First-principles data

| Formula | Space group | System | Method | Remark | Result | measured |
|---|---|---|---|---|---|---|
| B₃Ru₂ | P6₃/mmc, hexagonal | +2% biaxial strain in the (10-10) plane | DFT (LDA) | - | average volume per atom 9.3 Å³ per atom | unstrained B3Ru2 (P63/mmc): volume 9.36 Å³/atom (diffraction) |
| PtS₄Sn | P3̄m1, trigonal | - | GW (G0W0@PBE) | - | theoretical Eg 1.29 eV | - |
| MgP₂Ru | R3m, rhombohedral | - | DFT-PBEsol | - | density 3.846 g/cm3; mean nearest-neighbour distance 2.301 Å; cell length a 3.774 Å; c lattice constant 19.67 Å; mean distance between the magnesium site and the 4 closest atoms 2.533 Å | - |
| TaNbW2 | C2/m | C2/m order with 44% unlike pairs | WC | - | density of states within about 0.4 eV of the Fermi energy 0.711 states/eV per atom | - |
| GeO₄Sn | Cmmm, orthorhombic | +1.5% shear strain between [100] and [001] | DFT-PBE | - | strain energy 0.992 meV per atom; shear stress τ 1.821 GPa | - |
| ZrTiS4 | P-4m2 | - | DFT-PBEsol | - | density 3.934 g/cm3; mean nearest-neighbour distance 2.472 Å; cell length a 4.270 Å; c lattice constant 6.187 Å; mean distance between the zirconium site and the 4 closest atoms 2.506 Å | - |
| O₂SnZn | Imma, orthorhombic | - | MACE-MPA-0+D3(BJ) (machine-learned potential) | without LO-TO splitting | highest-frequency Γ mode without LO–TO splitting 530 cm⁻¹ | - |
| h-BN | P63/mmc | started as P63/mmc | DFT (LDA) | - | theoretical Eg 3.43 eV | band gap 6.4 eV (hexagonal, approximate) |
| BaKNbO₆Zr | F4̄3m, cubic | +1.6% biaxial strain in the (001) plane | DFT (LDA) | doubtful | hole conductivity effective mass (directional harmonic mean) 1.352 m_e | - |
| rocksalt CaSe | Fm3̄m, cubic | - | DFT (LDA) | - | average volume per atom 24.3 Å³ per atom | - |
| C₃Ga₂Zn₂ | R3m, rhombohedral | on the lattice of Zn2Sn2C3 | optB88-vdW | - | density of states within about 0.2 eV of the Fermi energy 0.591 states/eV per atom | - |
| BiCuIn | I4mm, tetragonal | - | rev-vdW-DF2 | - | density 9.302 g/cm3; mean nearest-neighbour distance 2.914 Å; cell length a 3.281 Å; c lattice constant 12.85 Å; mean distance between the bismuth site and the 13 closest atoms 3.327 Å | - |
| Al₂LaLuO₆ | P3̄m1, trigonal | +2.25% biaxial strain in the (11-20) plane | MACE-MPA-0 (machine-learned potential) | - | average volume per atom 12.7 Å³ per atom | - |
| AlAs₂Ga | C2, monoclinic | - | PET-OMat-S (machine-learned potential) | - | formation energy per atom -0.41 eV per atom | - |
| C₈Si₇Sn | R3m, rhombohedral | +1.2% shear strain between [0001] and [1-100] | DFT-PBEsol | - | mean nearest-neighbour distance 1.894 Å; minimum distance from C to its nearest neighbors 1.841 Å; longest center-to-vertex distance in the C coordination polyhedron 2.045 Å | - |
| Co₃Rh₃W₂ | Amm2, orthorhombic | +3% uniaxial strain along [001] | DFT-PBEsol | - | density of states within about 0.2 eV of the Fermi energy 0.682 states/eV per atom; degree of spin polarisation around EF -9.57 %; largest atomic spin magnetic moment 0.548 μ_B; uniaxial normal stress (compression negative) 10.87 GPa | - |
| CoNiSi4 | P4/mmm | - | GFN1-xTB (tight binding) | - | average volume per atom 14.2 Å³ per atom | - |
| SrHg | Pm-3m | - | SevenNet-l3i5 (machine-learned potential) | - | GH 15.26 GPa; E_VRH 38.88 GPa; elastic modulus C11 47.97 GPa; elastic modulus C12 19.05 GPa; elastic modulus C44 15.81 GPa; νH 0.274 | - |
| Ga6As3PSb2 | P1 | +3% biaxial strain in the (001) plane, other dimensions held | DFT-PBEsol | - | strain energy 19.03 meV per atom; average in-plane stress (tensile positive) 4.110 GPa | - |
| AlCo₂Mo | Fm3̄m, cubic | +3% uniaxial strain along [001], other dimensions held | DFT (LDA) | - | magnetization M 0.44 μB/atom | - |
| CaPbHf2O6 | Amm2 | - | DFT-PBE | doubtful: it includes the strain energy of another functional's geometry | formation energy per atom -2.88 eV per atom | - |
| Co₂MgTi₂ | P4/mbm, tetragonal | - | DFT-PBE | - | cell length a 7.115 Å; c lattice constant 2.871 Å | - |
| Ga₃N₄Sc | Pm3̄m, cubic | - | SevenNet-0 (machine-learned potential) | - | average volume per atom 10.3 Å³ per atom | - |
| NiTa₂ | Fm3̄m, cubic | - | DFT-PBEsol | without LO-TO splitting | highest-frequency Γ mode without LO–TO splitting 208 cm⁻¹ | - |
| coesite (O₂Si) | - | -1.5% biaxial strain in the (001) plane | DFT-PBEsol | - | longest center-to-vertex distance in the O coordination polyhedron 1.628 Å; out-of-plane strain ε⊥ for the (001) orientation 0.830 % | - |
| Bi₂O₂Se | R3m, rhombohedral | - | rev-vdW-DF2 | - | density 8.726 g/cm3; mean nearest-neighbour distance 2.522 Å; cell length a 3.794 Å; c lattice constant 24.23 Å; mean distance between the selenium site and the 3 closest atoms 2.814 Å | - |
| GaIn₃Se₄ | P3m1, trigonal | +1% uniaxial strain along [0001], other dimensions held | PBE+D3 | - | theoretical Eg 0.39 eV | - |
| Ge4S2SeTe | Cm | +3% uniaxial strain along [001] | DFT-PBEsol | doubtful: the gap is so narrow that the bands may be inverted | hole conductivity effective mass (directional harmonic mean) 0.226 m_e | - |
| TaW₄ | C2/m, monoclinic | - | TPSS | - | theoretical Eg 0.00 eV | - |
| Mo4S7Se | P3m1 | - | SevenNet-l3i5+D3(BJ) (machine-learned potential) | - | elastic modulus C44 8.16 GPa; νH 0.315 | - |
| Ag | Fm-3m | - | DFT (r2SCAN) | - | average volume per atom 17.3 Å³ per atom | volume 17.06 Å³/atom (diffraction) |
| Ge₉Si | R3m, rhombohedral | -3.6% biaxial strain in the (0001) plane | PBE+D3 | - | strain energy 32.51 meV per atom; average in-plane stress (tensile positive) -6.572 GPa | - |